Simulation summary

Formula  Symmetry  System  measured  Theory  Result
orthorhombic GeSi₂N₄  Imma, #74  -2.4% biaxial strain in the (001) plane  -  PBE  lattice constant a 5.487 Å; lattice constant b 5.507 Å; lattice constant c 8.108 Å; density 5.011 g/cm³; mean distance to the nearest neighbour 1.817 Å; shortest distance from N to its first shell of neighbours 1.770 Å
trigonal ZrTa₃Nb₄N₈  P3m1, #156  at 9 GPa  -  r2SCAN  lattice constant a 2.959 Å; lattice constant c 22.20 Å; density 11.03 g/cm³; mean distance to the nearest neighbour 2.189 Å; shortest distance from Nb to its first shell of neighbours 2.160 Å; longest distance from Nb to its first shell of neighbours 2.212 Å
PtNiGe2  Pmn21  -1% uniaxial strain along [010]  -  PBEsol  lattice constant a 3.631 Å; lattice constant b 5.440 Å; lattice constant c 5.950 Å; density 11.28 g/cm³; mean distance to the nearest neighbour 2.416 Å; shortest distance from Pt to its first shell of neighbours 2.403 Å
trigonal SnSi₄C₅  P3m1, #156  +1% uniaxial strain along [0001]  -  PBEsol  lattice constant a 3.171 Å; lattice constant c 13.20 Å; density 4.205 g/cm³; mean distance to the nearest neighbour 1.913 Å; shortest distance from C to its first shell of neighbours 1.855 Å; longest distance from C to its first shell of neighbours 2.056 Å
monoclinic SnSi₆Ge₇  C2, #5  -  -  PBEsol  lattice constant a 12.55 Å; lattice constant b 5.617 Å; lattice constant c 8.878 Å; density 4.266 g/cm³; mean distance to the nearest neighbour 2.413 Å; β of the conventional cell 98.16 °
CuPt-ordered GaAlAs₂  -  at 2 GPa  -  r2SCAN  lattice constant a 3.978 Å; lattice constant c 19.48 Å; density 4.601 g/cm³; mean distance to the nearest neighbour 2.435 Å; shortest distance from Ga to its first shell of neighbours 2.437 Å; longest distance from Ga to its first shell of neighbours 2.438 Å
In3Ag5O4  C2/m  -  -  PBEsol  lattice constant a 10.49 Å; lattice constant b 6.241 Å; lattice constant c 7.597 Å; density 7.117 g/cm³; mean distance to the nearest neighbour 2.280 Å; β of the conventional cell 117.2 °
orthorhombic BaAg₂ZrTe₄  Cmm2, #35  at 2 GPa  -  PBE  lattice constant a 8.683 Å; lattice constant b 10.39 Å; lattice constant c 5.807 Å; density 6.054 g/cm³; mean distance to the nearest neighbour 2.832 Å; shortest distance from Te to its first shell of neighbours 2.715 Å
tetragonal Hf₂TiCN₂  I4mm, #107  +0.5% biaxial strain in the (001) plane  -  PBEsol  lattice constant a 3.169 Å; lattice constant c 13.30 Å; density 11.06 g/cm³; mean distance to the nearest neighbour 2.163 Å; shortest distance from Hf to its first shell of neighbours 2.168 Å; longest distance from Hf to its first shell of neighbours 2.343 Å
tetragonal BiPb₂SbO₆  P4/mmm, #123  at 4 GPa  -  PBE  lattice constant a 5.983 Å; lattice constant c 4.301 Å; density 9.072 g/cm³; mean distance to the nearest neighbour 2.225 Å; mean distance from the Bi site to its 6 nearest neighbours 2.228 Å
ScAlO3  R3m  -  ScAlO3 (perovskite, Pnma): density 4.28 g/cm³  PBEsol  lattice constant a 3.206 Å; lattice constant c 17.46 Å; density 3.843 g/cm³; mean distance to the nearest neighbour 1.911 Å; shortest distance from Al to its first shell of neighbours 1.853 Å; longest distance from Al to its first shell of neighbours 1.903 Å
PtCu6  R-3m  at 2.5 GPa  -  r2SCAN  lattice constant a 2.606 Å; lattice constant c 43.24 Å; density 11.29 g/cm³; mean distance to the nearest neighbour 2.515 Å; shortest distance from Cu to its first shell of neighbours 2.497 Å; longest distance from Cu to its first shell of neighbours 2.670 Å
tetragonal TiAl  P4/nmm, #129  -  TiAl (γ, tetragonal, P4/mmm): density 3.84 g/cm³  r2SCAN  lattice constant a 2.831 Å; lattice constant c 8.145 Å; density 3.807 g/cm³; mean distance to the nearest neighbour 2.830 Å
Hf5NbN6  C2/m  +0.75% biaxial strain in the (001) plane  -  PBE  lattice constant a 14.04 Å; lattice constant b 3.219 Å; lattice constant c 6.360 Å; density 12.71 g/cm³; mean distance to the nearest neighbour 2.241 Å; shortest distance from Nb to its first shell of neighbours 2.292 Å
GaAlO3  R-3c  at 2.5 GPa  -  PBEsol  lattice constant a 4.936 Å; lattice constant c 12.95 Å; density 5.274 g/cm³; mean distance to the nearest neighbour 1.839 Å; mean distance from the Ga site to its 3 nearest neighbours 1.823 Å
orthorhombic PtNiGeSi  Pmc2₁, #26  -  -  PBEsol  lattice constant a 3.516 Å; lattice constant b 5.894 Å; lattice constant c 5.414 Å; density 10.49 g/cm³; mean distance to the nearest neighbour 2.342 Å; shortest distance from Pt to its first shell of neighbours 2.357 Å
tetragonal WMoIrO₉  P4mm, #99  -  -  PBEsol  lattice constant a 3.772 Å; lattice constant c 11.31 Å; density 6.356 g/cm³; mean distance to the nearest neighbour 1.882 Å; shortest distance from O to its first shell of neighbours 1.875 Å; longest distance from O to its first shell of neighbours 1.900 Å
TiGe2O6  C2  -  -  PBEsol  lattice constant a 9.505 Å; lattice constant b 4.976 Å; lattice constant c 5.767 Å; density 3.522 g/cm³; mean distance to the nearest neighbour 1.753 Å; β of the conventional cell 91.48 °
rhombohedral Ag₃AsS₃  R3c, #161  -  a = 10.82, c = 8.69 Å (diffraction), density 5.57 g/cm³ (proustite)  r2SCAN  lattice constant a 10.71 Å; lattice constant c 9.152 Å; density 5.416 g/cm³; mean distance to the nearest neighbour 2.349 Å
trigonal MgCdSSe  P3m1, #156  -  -  PBEsol  lattice constant a 4.173 Å; lattice constant c 6.737 Å; density 4.050 g/cm³; mean distance to the nearest neighbour 2.497 Å
α-cristobalite SiO2  P41212  +1% uniaxial strain along [110]  unstrained SiO2 (P41212): a = 4.973, c = 6.926 Å (diffraction); unstrained SiO2 (cristobalite, P41212): density 2.26 g/cm³ (X-ray density, phase in fly ash sintered at 1200 C, X-ray diffraction)  PBEsol  lattice constant a 5.071 Å; lattice constant c 7.048 Å; density 2.202 g/cm³; mean distance to the nearest neighbour 1.620 Å; shortest distance from Si to its first shell of neighbours 1.620 Å; longest distance from Si to its first shell of neighbours 1.620 Å
TaNbAsP  Imm2  -  -  r2SCAN  lattice constant a 3.377 Å; lattice constant b 3.403 Å; lattice constant c 11.60 Å; density 9.460 g/cm³; mean distance to the nearest neighbour 2.555 Å; shortest distance from Nb to its first shell of neighbours 2.565 Å
AuCu2I3  P3m1  +1.2% uniaxial strain along [11-20]  -  PBEsol  lattice constant a 4.283 Å; lattice constant c 21.50 Å; density 6.796 g/cm³; mean distance to the nearest neighbour 2.609 Å; shortest distance from I to its first shell of neighbours 2.578 Å; longest distance from I to its first shell of neighbours 2.790 Å
tetragonal Pb₅SSe₄  I4/mmm, #139  -2.25% biaxial strain in the (110) plane  -  PBEsol  lattice constant a 4.249 Å; lattice constant c 29.63 Å; density 8.593 g/cm³; mean distance to the nearest neighbour 2.940 Å; shortest distance from Pb to its first shell of neighbours 2.890 Å; longest distance from Pb to its first shell of neighbours 3.045 Å
WMoS₂Se₂  -  nanosheet  -  PBE  lattice constant a 3.248 Å; lattice constant b 5.626 Å; mean distance to the nearest neighbour 2.458 Å; height between the outermost atoms 3.383 Å; shortest distance from S to its first shell of neighbours 2.417 Å; longest distance from S to its first shell of neighbours 2.422 Å
WMoS2Te2  Pm  -1.6% uniaxial strain along [010]  -  PBE+D3(BJ)  lattice constant a 6.033 Å; lattice constant b 3.224 Å; lattice constant c 13.13 Å; density 7.798 g/cm³; mean distance to the nearest neighbour 2.517 Å; shortest distance from W to its first shell of neighbours 2.389 Å
orthorhombic PbBi₂V₂O₉  Cmc2₁, #36  -  -  PBE+U  lattice constant a 23.82 Å; lattice constant b 5.598 Å; lattice constant c 5.725 Å
tetragonal TbCo₄Al₈  I4/mmm, #139  -  -  PBE  lattice constant a 8.540 Å; lattice constant c 5.104 Å
monoclinic Ti₃VO₆  Pm, #6  +1% uniaxial strain along [010]  -  PBEsol  lattice constant a 4.854 Å; lattice constant b 2.932 Å; lattice constant c 7.604 Å; density 4.605 g/cm³; mean distance to the nearest neighbour 1.973 Å; shortest distance from O to its first shell of neighbours 1.919 Å
Pt2Mo-type VNi2  Immm  -0.5% biaxial strain in the (100) plane  VNi2 (Immm): a = 2.559, b = 3.549, c = 7.641 Å (diffraction, on the paper's own axes)  r2SCAN  lattice constant a 2.517 Å; lattice constant b 3.516 Å; lattice constant c 7.505 Å; density 8.417 g/cm³; mean distance to the nearest neighbour 2.487 Å; shortest distance from V to its first shell of neighbours 2.490 Å
trigonal TiNbAlC  P3̄m1, #164  +1.2% uniaxial strain along [1-100]  -  LDA  lattice constant a 3.072 Å; lattice constant c 13.61 Å; density 5.408 g/cm³; mean distance to the nearest neighbour 2.297 Å; shortest distance from Nb to its first shell of neighbours 2.149 Å; longest distance from Nb to its first shell of neighbours 2.159 Å
trigonal MgZn₅O₆  P3m1, #156  -  -  PBEsol  lattice constant a 3.241 Å; lattice constant c 15.56 Å; density 5.246 g/cm³; mean distance to the nearest neighbour 1.970 Å